DFT results

Compound & Symmetry & Case & Functional & Result & measured \\
\hline
zincblende Si₀.₅Ge₀.₅ & - & - & MACE-MPA-0 (machine-learned potential) & isotropic shear modulus μ (Hill approximation) 42.90 GPa; VRH-averaged elastic modulus E 108.1 GPa; total-energy difference E − E_I4̄m2 19.65 meV/atom & - \\
Zn4Se3Te & P3m1 & - & GW (G0W0 from PBE) & calculated minimum vertical band gap 1.414 eV & - \\
rhombohedral ordered CdS₀.₅Se₀.₅ & R3̄m & - & LDA & compression modulus 81 GPa & - \\
orthorhombic lithium magnesium nitride & - & under biaxial strain of -4.5% in the (100) plane & PBEsol & a-axis lattice constant 7.335 angstrom; lattice parameter b 3.323 angstrom; lattice constant c 4.765 angstrom; mass density 2.588 g/cm³; average nearest-neighbor distance ⟨d_NN⟩ 2.027 angstrom; shortest bond length from Mg to its first coordination sphere 2.081 angstrom & LiMgN (Pnma): a = 7.159, b = 3.507, c = 5.014 Å (powder, on the paper's own axes); unstrained LiMgN (antifluorite type): density 2.41 g/cm³ \\
ilmenite-type manganese metastannate & R3̄ & under biaxial strain of -1.5% in the (0001) plane & rigid-ion Morse (force field) & E(ε) − E(0) 5.340 meV/atom; ⟨σ_∥⟩ (tension positive) -4.841 GPa & - \\
PbHgSSe & R3m & at 2 GPa & PBEsol & volume 23.5 A^3/atom & - \\
monoclinic In₂BAlN₄ & Pm & - & PBEsol & orientationally averaged effective hole mass (harmonic average) 0.440 mₑ & - \\
K2PdC2 & P-3m1 & - & PBEsol & electron effective mass 0.36 mₑ & - \\